{"compound": "GdNa3Cs2O4", "space_group": "Ibam", "method": "r2SCAN", "mean atomic volume [Å^3/atom]": 20.6}
{"compound": "ZrP2", "space_group": "Pnma", "measured": "volume 16.69 Å³/atom (diffraction)", "method": "r2SCAN+rVV10", "mean atomic volume [Å^3/atom]": 16.7}